Calculated properties

hybrid DFT (HSE06) gives TlPbI3 (Cmcm, no. 63) a theoretical electronic band gap of 2.82 eV. In the lab, it shows a band gap of 2.25 eV (single crystal).
B3LYP gives Ba2YCu4O8 (Cmmm, no. 65) a theoretical electronic band gap of 0.00 eV.